{"compound": "LiSi6S", "space_group": "R-3m", "method": "r2SCAN+rVV10", "electron mass in the lightest direction [mₑ]": 0.24, "electron mass in the heaviest direction [mₑ]": 3.64, "density-of-states mass of the electrons [mₑ]": 1.98, "electrons' distance to the next band at their edge [eV]": 0.24, "electrons' least distance to the next band, among the states near their edge [eV]": 0.19, "distance from the electrons' edge to the other spin's [eV]": 0.00}
{"compound": "LuZr3Ni2", "space_group": "Cmmm", "method": "r2SCAN meta-GGA", "magnetic moment [μB per atom]": 0.07}
{"compound": "monoclinic HLiO3PTl", "space_group": "C2", "method": "r2SCAN+rVV10", "density [g/cm³]": 5.12, "energy above competing phases [meV/atom]": 1, "cohesive energy [eV/atom]": 4.44, "measured": "density = 4.91 g/cm³ (monoclinic, single crystal)"}
{"compound": "tetragonal YOI (yttrium oxide iodide)", "space_group": "P4/nmm", "method": "r2SCAN meta-GGA", "electron effective mass [electron masses]": 1.70}
{"compound": "orthorhombic Ag2Sr", "space_group": "Imma", "method": "r2SCAN+rVV10", "volume [Å³ per atom]": 24.9, "measured": "volume = 25.57 Å³/atom (diffraction)"}
{"compound": "tetragonal BCl4Cs", "space_group": "I4_1/amd", "method": "r2SCAN+rVV10", "density [g/cm³]": 2.75, "energy above competing phases [meV/atom]": 32, "cohesive energy [eV/atom]": 3.68}
{"compound": "tetragonal GaNbZn2", "space_group": "I4/mmm", "method": "r2SCAN meta-GGA", "formation energy [eV per atom]": -0.12}
{"compound": "orthorhombic CoSiTa", "space_group": "Pnma", "method": "r2SCAN+rVV10", "width of the hyperbolic range of photon energy [eV]": 0.00, "chroma C*": 2, "lightness L*": 77, "redness a*": 0.00, "yellowness b*": 2, "least plasma energy over polarisations [eV]": 1.19}
{"compound": "rhombohedral CsSe2Sm", "space_group": "R-3m", "method": "r2SCAN+rVV10", "remark": "4f moments left out", "magnetic moment [μB per atom]": 0.00}
{"compound": "rhombohedral AsNaP2S3Se3", "space_group": "R3", "method": "HSE06 hybrid DFT", "computed band gap [eV]": 2.21}
{"compound": "wurtz-stannite CdCu2S4Si", "method": "r2SCAN, of the electrons alone, at long wavelengths", "birefringence": 0.069, "refractive index": 2.600}
{"compound": "SnGeTe2", "space_group": "R3m", "system": "temperature: 600, bands: hse06, carriers: holes, doping: 19", "method": "AMSET without the carriers' screening of phonons (r2SCAN's bands fitted to HSE06's, with spin-orbit coupling)", "share of polar phonons in the pure crystal's scattering of holes at 600 K [%]": 73, "rate at which polar phonons scatter holes in the pure crystal at 600 K [per ps]": 42.3, "conductivity with 10¹⁹ holes per cm³ at 600 K by AMSET [S/cm]": 221, "Seebeck coefficient with 10¹⁹ holes per cm³ at 600 K by AMSET [μV/K]": 288}